Within PW91, TaNbCN (Pmm2, No. 25) is found to have a N(E) within ~0.2 eV of E$_{F}$ of 0.548 states/eV per atom and a mean Fermi speed of 3.670 10⁵ m/s.

γ-TiAl (P4/mmm) (+2.4% biaxial strain in the (100) plane, other dimensions held) was studied in DFT-LDA, where its N(E) within ~0.2 eV of E$_{F}$ equals 0.899 states/eV per atom, its mean Fermi speed equals 3.745 10⁵ m/s, its energy difference ΔE with respect to the unstrained lattice equals 15.83 meV per atom and its direction-averaged in-plane stress σ$_{ip}$ (positive for tension) equals 6.416 GPa.

HfNb$_{2}$N$_{3}$ (I4/mmm, No. 139) was studied in DFT (PBEsol), where its N(E) within ~0.2 eV of E$_{F}$ equals 0.365 states/eV per atom.

Within r2SCAN meta-GGA, CeHf$_{3}$Si$_{4}$ (Pm, No. 6) (+1% [100] uniaxial strain) (remark: doubtful) is found to have a N(E) within ~0.2 eV of E$_{F}$ of 0.577 states/eV per atom.

Within DFT (PBEsol), Mn$_{3}$Fe$_{3}$Cd$_{2}$ (P$\bar{6}$m2, No. 187) is found to have a N(E) within ~0.2 eV of E$_{F}$ of 1.262 states/eV per atom, a spin polarization around the Fermi energy of 45.61 % and a maximum spin magnetic moment on a single atom of 1.912 μB.

V2OTeI2 (Pmm2) was studied in LDA+U, where its N(E) within ~0.2 eV of E$_{F}$ equals 0.848 states/eV per atom.

TiCoPtAl (P4mm, No. 99) was studied in DFT (PBEsol), where its N(E) within ~0.2 eV of E$_{F}$ equals 0.871 states/eV per atom, its mean Fermi speed equals 2.797 10⁵ m/s, its Drude plasma energy ħω_p averaged over directions equals 4.047 eV, its ab-plane unscreened plasma frequency equals 4.636 eV, its ⟨ρλ⟩ (orientational average) equals 10.35 10⁻¹⁶ Ω m² and its ρ$_{0λ}$ within the basal plane equals 7.726 10⁻¹⁶ Ω m².

Within DFT-LDA, Cd$_{2}$SSe (R$\bar{3}$m, No. 166) is found to have a N(E) within ~0.2 eV of E$_{F}$ of 0.251 states/eV per atom, a mean Fermi speed of 3.522 10⁵ m/s, an isotropic shear modulus μ (Hill approximation) of 36.11 GPa, an isotropic Young's modulus in the Voigt–Reuss–Hill (VRH) scheme of 94.28 GPa, a C11 of 125.6 GPa and a C12 of 56.37 GPa.

HfMo$_{3}$N$_{4}$ (P2/m, No. 10) was studied in DFT (PBEsol), where its N(E) within ~0.2 eV of E$_{F}$ equals 0.438 states/eV per atom.

Within DFT (PBE), CoZnO$_{2}$ (R$\bar{3}$m, No. 166) (starting from the C2/m structure) (remark: doubtful) is found to have a N(E) within ~0.2 eV of E$_{F}$ of 0.728 states/eV per atom.

Cu$_{3}$CoN (R3m, No. 160) was studied in DFT-LDA, where its N(E) within ~0.2 eV of E$_{F}$ equals 0.738 states/eV per atom and its maximum spin magnetic moment on a single atom equals 0.001 μB.

Within DFT (PBE), α-Fe ((001) in-plane biaxial strain of -1.5%) is found to have a N(E) within ~0.2 eV of E$_{F}$ of 0.966 states/eV per atom, a mean Fermi speed of 4.006 10⁵ m/s, a spin polarization around the Fermi energy of 45.71 %, a maximum spin magnetic moment on a single atom of 2.153 μB, an energy difference ΔE with respect to the unstrained lattice of 5.341 meV per atom and a direction-averaged in-plane stress σ$_{ip}$ (positive for tension) of -4.624 GPa. Measurements on unstrained Fe (Im-3m) find an ordered moment of 2.2 μB (for Fe, neutron scattering).

Within DFT-LDA, BiFeO$_{3}$ (R3c, No. 161) ((0001) in-plane biaxial strain of -0.5%) (remark: not the ground state) is found to have a N(E) within ~0.2 eV of E$_{F}$ of 0.609 states/eV per atom, a spin polarization around the Fermi energy of -64.31 % and a maximum spin magnetic moment on a single atom of 2.659 μB. In the lab, unstrained BiFeO3 (rhombohedrally distorted perovskite, R3c) shows an ordered moment of 4.11 μB (single crystal, for Fe).

Within DFT (PBE), FeCoMn$_{2}$ (F$\bar{4}$3m, No. 216) ((111) biaxial strain, ε$_{∥}$ = +2%, ε$_{⊥}$ = 0) is found to have a N(E) within ~0.2 eV of E$_{F}$ of 0.980 states/eV per atom, a mean Fermi speed of 1.685 10⁵ m/s, a spin polarization around the Fermi energy of 69.62 %, a maximum spin magnetic moment on a single atom of 2.679 μB, an energy difference ΔE with respect to the unstrained lattice of 12.27 meV per atom and a direction-averaged in-plane stress σ$_{ip}$ (positive for tension) of 8.221 GPa.

CaSc$_{2}$NbO$_{6}$ (R32, No. 155) (under 6 GPa pressure) was studied in DFT (PBE), where its N(E) within ~0.2 eV of E$_{F}$ equals 0.447 states/eV per atom.

Ga (Cmce, No. 64) was studied in RPBE, where its N(E) within ~0.2 eV of E$_{F}$ equals 0.220 states/eV per atom.

Within r²SCAN+rVV10, SbNbSe4 (P-6m2) is found to have a N(E) within ~0.2 eV of E$_{F}$ of 0.780 states/eV per atom.

LaBiFe2O6 (R3) (+1.6% biaxial strain in the (0001) plane) was studied in DFT (PBEsol), where its N(E) within ~0.2 eV of E$_{F}$ equals 0.448 states/eV per atom, its spin polarization around the Fermi energy equals -99.86 % and its maximum spin magnetic moment on a single atom equals 3.285 μB.

Nb$_{2}$AsP (Imm2, No. 44) ((001) in-plane biaxial strain of -1%) was studied in DFT (PBE) (remark: doubtful), where its N(E) within ~0.2 eV of E$_{F}$ equals 0.191 states/eV per atom.

hexagonal close-packed Cd was studied in DFT-LDA, where its N(E) within ~0.2 eV of E$_{F}$ equals 0.227 states/eV per atom, its Drude plasma energy ħω_p averaged over directions equals 8.012 eV, its ab-plane unscreened plasma frequency equals 7.194 eV, its intraband plasma energy for polarisation parallel to the c axis equals 9.436 eV, its ⟨ρλ⟩ (orientational average) equals 11.77 10⁻¹⁶ Ω m² and its ρ$_{0λ}$ within the basal plane equals 13.65 10⁻¹⁶ Ω m².

Ru$_{2}$RhPt (P3m1, No. 156) (under uniaxial strain of -3.6% in the [1$\bar{1}$00] direction, other dimensions fixed) was studied in DFT (PBEsol) (remark: doubtful: the k-mesh, or the interpolation on it, may be too coarse), where its N(E) within ~0.2 eV of E$_{F}$ equals 1.136 states/eV per atom.

Within DFT-LDA, Pt5Ni3 (Cmm2) is found to have a N(E) within ~0.2 eV of E$_{F}$ of 1.819 states/eV per atom, a spin polarization around the Fermi energy of -41.39 % and a maximum spin magnetic moment on a single atom of 0.733 μB.

Within DFT (PBEsol), Zr$_{2}$CSn MAX phase ((0001) in-plane biaxial strain of +0.75%) is found to have a N(E) within ~0.2 eV of E$_{F}$ of 0.390 states/eV per atom, an energy difference ΔE with respect to the unstrained lattice of 1.333 meV per atom and a direction-averaged in-plane stress σ$_{ip}$ (positive for tension) of 1.797 GPa.

Within WC, HfNbC$_{2}$ (P4/mmm, No. 123) is found to have a N(E) within ~0.2 eV of E$_{F}$ of 0.297 states/eV per atom and a mean Fermi speed of 7.029 10⁵ m/s.

ZrRu2Nb2N5 (Imm2) (at 10 GPa) was studied in DFT (PBEsol), where its N(E) within ~0.2 eV of E$_{F}$ equals 0.492 states/eV per atom.

PtCoOSe (R3m) (+1.5% uniaxial strain along [1-100]) was studied in r2SCAN meta-GGA (remark: doubtful), where its N(E) within ~0.2 eV of E$_{F}$ equals 0.293 states/eV per atom.

CsCl-type RuAl was studied in DFT (PBE), where its N(E) within ~0.2 eV of E$_{F}$ equals 0.805 states/eV per atom and its mean Fermi speed equals 5.487 10⁵ m/s.

Within DFT (PBEsol), FeNiB$_{2}$ (Amm2, No. 38) (under +1.5% shear between [001] and [010]) is found to have a N(E) within ~0.2 eV of E$_{F}$ of 0.456 states/eV per atom, a mean Fermi speed of 3.006 10⁵ m/s, a spin polarization around the Fermi energy of 5.85 %, a maximum spin magnetic moment on a single atom of 0.944 μB, an energy difference ΔE with respect to the unstrained lattice of 0.905 meV per atom and a stress in shear of 2.486 GPa.

Within PBE+SOC, LaNiLi (P-62m) (-3.6% uniaxial strain along [0001]) is found to have a N(E) within ~0.2 eV of E$_{F}$ of 0.638 states/eV per atom.

Within DFT (PBEsol), PbBi (P-6m2) is found to have a N(E) within ~0.2 eV of E$_{F}$ of 0.548 states/eV per atom, a mean Fermi speed of 11.51 10⁵ m/s and an energy relative to the Cmmm phase of -2.27 meV per atom.

RuWO$_{5}$ (Amm2, No. 38) ((010) in-plane biaxial strain of +2.25%) was studied in r²SCAN+rVV10, where its N(E) within ~0.2 eV of E$_{F}$ equals 0.299 states/eV per atom.

Within SCAN, CoCu (P-6m2) is found to have a N(E) within ~0.2 eV of E$_{F}$ of 0.494 states/eV per atom, a mean Fermi speed of 5.526 10⁵ m/s, a spin polarization around the Fermi energy of -41.20 % and a maximum spin magnetic moment on a single atom of 1.833 μB.